Compound & Space group & System & Functional & Remark & Highest phonon wavenumber at q = 0 (without LO–TO splitting) [cm⁻¹] & lab value \\
\hline
Co$_{9}$HfTaTi & No. 99 & - & SevenNet-0 (machine-learned potential) & without LO-TO splitting & 243 & - \\
FeCoNi2Si8 & Cm & - & SevenNet-0 (machine-learned potential) & without LO-TO splitting & 372 & - \\
Sn$_{3}$STe$_{2}$ & No. 164 & +2% uniaxial strain along [0001], other dimensions held & PBE & without LO-TO splitting & 167 & - \\
titanium disulfide (TiS$_{2}$) & - & two-dimensional (2D) nanosheet & PBEsol & without LO-TO splitting & 387 & - \\
indium monosulfide (InS) & No. 194 & - & r2SCAN+D3(BJ)-ATM & without LO-TO splitting & 295 & InS (Pnnm): highest zone-centre phonon = 317.6 cm⁻¹ (single crystal, 300 K, Raman scattering) \\
t-hafnium oxide & - & - & BLYP & without LO-TO splitting & 645 & HfO2 (P21/c): highest zone-centre phonon = 773 cm⁻¹ (Raman scattering) \\
In$_{2}$PdLi & No. 225 & - & PET-MAD-S 1.6 (machine-learned potential) & without LO-TO splitting & 310 & - \\
Cs2TaNbO6 & P4/mmm & - & PBEsol & without LO-TO splitting & 667 & - \\
α-scandium & - & - & MACE-MPA-0 (machine-learned potential) & without LO-TO splitting & 224 & highest zone-centre phonon = 230.5 cm⁻¹ (inelastic neutron scattering) \\
TlNaSb$_{2}$Se$_{4}$ & No. 12 & +1% uniaxial strain along [001] & SevenNet-0 (machine-learned potential) & without LO-TO splitting & 165 & - \\
Al$_{2}$GaScN$_{4}$ & No. 111 & - & PBEsol & without LO-TO splitting & 699 & - \\
Ti$_{2}$Ni & No. 225 & - & EAM (force field) & without LO-TO splitting & 246 & - \\
B2 MoTa & - & - & vdW-DF-cx & without LO-TO splitting & 226 & - \\
antifluorite magnesium germanide & - & - & PBE+D3(BJ) & without LO-TO splitting & 262 & - \\
Al$_{2}$ScLaO$_{6}$ & No. 164 & - & MACE-MPA-0+D3(BJ) (machine-learned potential) & without LO-TO splitting & 799 & - \\
LaMg$_{7}$ & No. 123 & +2% biaxial strain in the (001) plane, other dimensions held & SevenNet-l3i5 (machine-learned potential) & without LO-TO splitting & 197 & - \\